Computed values

KNiCl3 (Pm-3m), with the lattice vectors of KHgCl3 by r²SCAN -> mean distance to the nearest neighbour 2.852 Å, mean distance from the Ni site to its 6 nearest neighbours 2.634 Å
RbLiSnF6 (P312) by evGW@r2SCAN -> calculated smallest direct gap 11.66 eV
alpha-Ta2C (P-3m1) by r²SCAN -> density 14.99 g/cm³, mean distance to the nearest neighbour 2.189 Å, lattice constant a 3.110 Å, lattice constant c 4.943 Å, mean distance from the Ta site to its 3 nearest neighbours 2.189 Å; vs measured: density 15.1 g/cm³ (298 K), a = 3.103, c = 4.938 Å (experimental value quoted from Bowman)
CoB4O7 (Cmcm), spins ferromagnetic by BLYP+U -> largest spin moment on one atom 2.793 μB
Mn2Au3 (I4/mmm), (001) biaxial strain, ε = +3% by rSCAN -> net magnetic moment 1.72 μB/atom
WFePt6 (P4/mmm) by MACE-MPA-0 (machine-learned potential) -> bulk modulus 276 GPa
coesite (SiO2), (100) biaxial strain, ε = -2% by non-SCC DFTB (tight binding) -> energy relative to the unstrained cell 4.852 meV/atom, mean in-plane stress, positive in tension -3.581 GPa
Sn2Pb2SSe3 (P3m1), at 4.5 GPa by r²SCAN -> calculated band gap 0.62 eV
Ta3NbO10 (P1), -3% uniaxial strain along [100] by evGW0@r2SCAN -> calculated band gap 4.55 eV
Sn2SeTe (Cm), +1% uniaxial strain along [100] by r2SCAN+rVV10 -> volume 30.2 Å³/atom
Ru2RhNi2Ga5 (R-3m), ε_[0001] = +1%, uniaxial by PBEsol+DMFT -> largest lasting moment of a d shell in the paramagnet 0.074 μB, largest instantaneous moment of a d shell 1.434 μB, mass enhancement of the quasiparticles 1.197
cotunnite HfO2, ε_[010] = +2%, uniaxial by PBEsol -> median energy of the optical transitions 8.725 eV, energy relative to the unstrained cell 3.314 meV/atom, uniaxial stress, positive in tension 5.617 GPa
SrVS3 (Cmc2_1) by WC -> density of states within about 0.2 eV of the Fermi level 0.526 states/eV per atom, spin polarisation near the Fermi level 78.26 %, largest spin moment on one atom 0.614 μB
CrI2 (Cmc2_1) by HSE06+D3 -> lattice constant a 3.937 Å, lattice constant b 7.674 Å, lattice constant c 13.82 Å, density 4.863 g/cm³, mean distance to the nearest neighbour 2.747 Å; vs measured: a = 3.915, b = 7.56, c = 13.553 Å (diffraction, on the paper's own axes); CrI2 (phase not stated): density 5.2 g/cm³
CsLi2I3 (P-4m2) by AM05 -> bulk modulus 12 GPa
Ga3Al2N3As2 (Cm) by SevenNet-l3i5 (machine-learned potential) (remark: without LO-TO splitting) -> highest zone-center phonon frequency 560 cm-1
SnMoS4, isolated sheet by HSEsol (remark: doubtful: the gap is so narrow that the bands may be crossed or inverted) -> calculated band gap 0.13 eV
Pt5Sn2 (P4/mmm) by HSE06 -> formation energy -0.53 eV/atom
Co3Ge2S2 (R-3m) by PET-OMat-S (machine-learned potential) -> shear modulus (Hill average) 64.04 GPa, Young's modulus (Hill average) 160.3 GPa, elastic constant C11 183.9 GPa, elastic constant C12 68.16 GPa, elastic constant C13 63.85 GPa, elastic constant C33 210.1 GPa
TiNiCo6 (P4/mmm), P4/mmm configuration, 33% heteroatomic pairs by EAM (force field) -> volume 11.8 Å³/atom
NaMnPO5 (P-1) by r²SCAN -> volume 10.3 Å³/atom
Sr2Os4GeP3 (Amm2), at 3 GPa by r²SCAN -> density of states within about 0.2 eV of the Fermi level 0.352 states/eV per atom
Ni2AlIn (Pmma), +2.4% shear strain between [010] and [100] by BEEF-vdW -> density of states within about 0.4 eV of the Fermi level 0.473 states/eV per atom
K6Na6BiP3 (Cm) by PET-MAD-S 1.6 (machine-learned potential) -> bulk modulus 18 GPa
NaO2I (C2/c) by MACE-MPA-0 (machine-learned potential) -> formation energy -0.93 eV/atom
Li2PbF6 (P321) by PBEsol -> elastic constant C33 50.70 GPa, elastic constant C44 15.59 GPa, Poisson's ratio (Hill average) 0.311, longitudinal speed of sound in a polycrystal 3.405 km/s, transverse speed of sound in a polycrystal 1.783 km/s, elastic Debye temperature 258.8 K
In4SnS4 (Pa-3) by HSEsol -> calculated band gap 1.98 eV
FeGaO4 (I4_1md), (001) biaxial strain, ε = -0.8% by HSE12s (remark: doubtful: the gap is so narrow that the bands may be crossed or inverted) -> calculated smallest direct gap 0.765 eV
PbMnZnF6 (P312) by WC -> net magnetic moment 0.56 μB/atom
SrCaZn2Cl8 (I-4) by GLLB-SC -> calculated smallest direct gap 7.341 eV
MgIn2SnAs4 (P1) by HSE06 -> volume 28.0 Å³/atom
TaNb2Mo3 (I4/mmm), I4/mmm configuration, 67% heteroatomic pairs by N12 -> calculated band gap 0.00 eV